Calculations on Pt$_2$CuAl [P4/mmm, no. 123] with r2SCAN yield a resistivity at 300 K of 10.9 μΩ cm.
Calculations on Zr$_3$CdC [Pm$\bar{3}$m, no. 221] (lattice parameters set to Zr$_3$InC values) with r2SCAN yield a resistivity at 300 K of 33.3 μΩ cm.
Calculations on Li2B [R-3m] (on the lattice of Mg2B) with PBEsol yield a resistivity at 300 K of 13.0 μΩ cm.
With r2SCAN, we obtain for TiPd2Cu [I4/mmm] a resistivity at 300 K of 11.7 μΩ cm.
With r2SCAN, we obtain for ordered Ta$_{0.5}$Nb$_{0.5}$Mo$_2$ [P$\bar{3}$m1, no. 164] a resistivity at 300 K of 4.9 μΩ cm.
Calculations on PtCu$_5$ [P4/mmm, no. 123] with PBEsol yield a resistivity at 300 K of 3.4 μΩ cm.
With r2SCAN, we obtain for Pt$_3$B$_2$ [R$\bar{3}$c, no. 167] a resistivity at 300 K of 9.8 μΩ cm.
Calculations on TaMoN$_2$ [P321, no. 150] with r2SCAN yield a resistivity at 300 K of 144.1 μΩ cm.
Calculations on BaPdAlSi2 [No. 119] with r2SCAN yield a resistivity at 300 K of 35.4 μΩ cm.
Calculations on Ti6AuTe2 [P-62m] with PBEsol yield a resistivity at 300 K of 62.2 μΩ cm.
Calculations on CaLaPdZn [Amm2, no. 38] with PBEsol yield a resistivity at 300 K of 53.3 μΩ cm.
Calculations on TiNb$_2$Pt [Ama2, no. 40] with PBEsol yield a resistivity at 300 K of 50.6 μΩ cm.
Calculations on HfTiAl6 [P-6m2] with PBEsol yield a resistivity at 300 K of 24.1 μΩ cm.
Calculations on Ta$_3$Mo$_5$ [Im$\bar{3}$m, no. 229] with PBEsol yield a resistivity at 300 K of 4.3 μΩ cm.
With r2SCAN, we obtain for Hf$_2$Ta$_2$CN$_3$ [P3m1, no. 156] (lattice parameters set to Hf$_2$Zr$_2$CN$_3$ values) a resistivity at 300 K of 99.6 μΩ cm.
Calculations on TiP-type ZrAs ([11$\bar{2}$0]–[0001] shear strain: +5.4%) with PBEsol yield a resistivity at 300 K of 34.2 μΩ cm. When unstrained ZrAs (P63/mmc) is measured, the resistivity is 393 μΩ cm (powder, 300 K, four-lead).
Calculations on Ti$_2$InS [R3m, no. 160] with PBEsol yield a resistivity at 300 K of 33.1 μΩ cm.
With PBEsol, we obtain for Mg3ZnN [Pm-3m] a resistivity at 300 K of 22.3 μΩ cm.
Calculations on LaCo$_2$B$_2$ [Fddd, no. 70] with PBEsol yield a resistivity at 300 K of 31.5 μΩ cm. Experiment gives LaCo2B2 (I4/mmm) a resistivity of 70 μΩ cm (polycrystal, 300 K, DC four-probe).
With PBEsol, we obtain for MgSc$_2$Sn [P4/mmm, no. 123] a resistivity at 300 K of 26.0 μΩ cm.
Calculations on CaCu$_2$GeSi [I4mm, no. 107] with r2SCAN yield a resistivity at 300 K of 9.2 μΩ cm.
With PBEsol, we obtain for hexagonal close-packed Rh (pressurized to 12 GPa) a resistivity at 300 K of 6.7 μΩ cm. Experiment gives Rh (Fm-3m) at ambient pressure a resistivity of 4.33 μΩ cm (273 K).
Calculations on TiAl$_7$ [Fm$\bar{3}$m, no. 225] with r2SCAN yield a resistivity at 300 K of 19.4 μΩ cm.
With r2SCAN, we obtain for YZrP$_2$ [P4/mmm, no. 123] a resistivity at 300 K of 26.8 μΩ cm.